Calculated properties

Formula; Space group; System; Functional; Remark; Result; lab value
orthorhombic MoNiPd (0 1 3) surface; Pmmn; spin polarisation off; DFT-r2SCAN; -; surface energy γ 2.44 J/m2; -
rhombohedral Ca3F2O12Ta4; R-3m; -; an estimate of Ce³⁺'s light (r2SCAN+U ΔSCF and a learned potential's force constants); -; "estimated Stokes shift for trivalent cerium 0.27 eV; estimated FWHM of each of the two Ce³⁺ emission bands at 300 K 208 meV"; -
trigonal FO2V (01-14) surface; P3_121; -; r2SCAN+U; perhaps lowered by a distortion; surface energy γ 0.34 J/m2; -
orthorhombic O6Pb2Zr; Pbcn; -; DFT-r2SCAN; -; E_form -1.85 eV per atom; -
trigonal GeHf2InTe2; P-3m1; -; r2SCAN+rVV10; -; bulk elastic modulus 58 GPa; -
orthorhombic CaFN3Th2 (0 0 1) surface; Cmcm; -; r2SCAN+rVV10; the crystal distorts in a learned potential; "χ (semilocal DFT) 2.05 eV; ionization potential (semilocal DFT) 3.45 eV"; -
trigonal AlSi12C12NH; P-3m1; -; r2SCAN+rVV10; -; E_form -0.39 eV per atom; -
cubic Fe3Si; Fm-3m; -; DFT-r2SCAN; -; "elastic shear modulus 49 GPa; modulus of elasticity 136 GPa"; shear modulus = 88 GPa (experimental value quoted from Rausch and Kayser), Young's modulus = 203.07 GPa
triclinic Ca5F5O7WY; P1; -; DFT-HSE06; -; "calculated direct gap E_g^dir 5.11 eV; calculated band gap with SOC 5.00 eV"; -
14H-CSi; -; -; DFT-r2SCAN; -; "elastic shear modulus 203 GPa; modulus of elasticity 469 GPa"; "CSi (6-layer polytype, P63mc): Young's modulus = 421 GPa (ceramic, 298 K, densified with 0.5 wt% B4C and 2 wt% C, mostly 6H with some 15R); CSi (alpha, P63mc): shear modulus = 186 GPa (293 K)"
tetragonal Cd2WZr2; I4/mmm; -; DFT-r2SCAN; -; "crystal density 9.54 g/cm3; decomposition energy ΔE_d (compound minus competing phases) 120 meV atom⁻¹; atomisation energy per atom 4.32 eV per atom; total density of states (TDOS) at E_F 0.59 per eV per atom"; -
tetragonal As2Ni4Ti; P4_2/mnm; -; DFT-r2SCAN; -; "elastic shear modulus 60 GPa; modulus of elasticity 162 GPa"; -
monoclinic CuInSe2; P2/m; -; r2SCAN+rVV10; -; E_form -0.48 eV per atom; CuInSe2 (I-42d): formation enthalpy = -200 kJ/mol, or -0.52 eV/atom
ThCr2Si2-type Ir2NdSi2 (1 0 4) surface; -; -; DFT-r2SCAN; -; surface energy γ 1.79 J/m2; -
monoclinic Bi2S; P2/m; -; r2SCAN+rVV10; -; "elastic shear modulus 16 GPa; modulus of elasticity 41 GPa"; -
RhCu3H; P3m1; -; DFT-r2SCAN; -; "elastic shear modulus 64 GPa; modulus of elasticity 170 GPa"; -
W2Re; I4/mmm; -; DFT-r2SCAN; -; calculated energy gap 0.00 eV; -
trigonal AsTe2TlZr2; P-3m1; -; r2SCAN+rVV10; -; mean atomic volume 26.5 Å3/atom; -
trigonal AlCaGaN4Si (10-10) surface; P3_1; -; DFT-r2SCAN; -; surface energy γ 2.22 J/m2; -
trigonal Au3LuO6; P3_121; -; DFT-r2SCAN; -; magnetic moment 0.00 Bohr magnetons per atom; -
tetragonal Cu2Ni2SnZn3; P-4m2; -; DFT-HSE06; -; "crystal density 8.71 g/cm3; decomposition energy ΔE_d (compound minus competing phases) 48 meV atom⁻¹"; -
cubic Co7Pt; Fm-3m; -; DFT-r2SCAN; -; "site magnetic moment (max.) 2.04 μB; magnetization 1.74 T; magnitude of the spin polarisation P at the Fermi energy 68 %; energy of the lowest non-ferromagnetic order relative to the ferromagnetic state 128 meV per magnetic atom"; -
ScTiSi; P-62m; -; DFT-r2SCAN; -; "crystal density 3.73 g/cm3; decomposition energy ΔE_d (compound minus competing phases) 65 meV atom⁻¹; atomisation energy per atom 5.13 eV per atom; total density of states (TDOS) at E_F 0.74 per eV per atom"; -
rhombohedral ordered ZnTe0.5Se0.5; R3m; H_{i}; the study of a defect (r2SCAN+rVV10, against HSE06's band edges); -; defect formation energy (DFE) with E_F at the center of the band gap, under defect-favoring growth conditions 2.20 eV; -
Sc4Hf8Ta4C15; P2/c; -; DFT-r2SCAN; the magnetic order is undecided; "site magnetic moment (max.) 0.05 μB; magnetization 0.02 T; magnitude of the spin polarisation P at the Fermi energy 10 %"; -
monoclinic O4PbTh; P2_1/c; -; HSE06+D3; -; mean atomic volume 13.9 Å3/atom; -
rhombohedral B2CaO6Th; R-3; -; DFT-r2SCAN; -; magnetic moment 0.00 Bohr magnetons per atom; -
ScCoSi; Pnma; (101) surface; DFT-r2SCAN; -; surface energy γ 1.58 J/m2; -
orthorhombic Na3O6Sr2Ta (1 0 3) surface; Fddd; -; DFT-r2SCAN; -; surface energy γ 0.64 J/m2; -
cubic Co3Sb4Ta3; I-43d; -; r2SCAN+rVV10; -; "crystal density 11.78 g/cm3; decomposition energy ΔE_d (compound minus competing phases) 253 meV atom⁻¹; atomisation energy per atom 5.16 eV per atom"; -
hexagonal AcPbPt (11-21) surface; P-62m; -; RPBE; -; "RPBE adsorption energy of C 3.44 eV; CH3 adsorption energy (RPBE) 0.78 eV; RPBE adsorption energy difference ΔE_C − ΔE_CH3 2.65 eV"; -
tetragonal CaHg2Te; P4/mmm; -; r2SCAN+rVV10; -; magnetic moment 0.00 Bohr magnetons per atom; -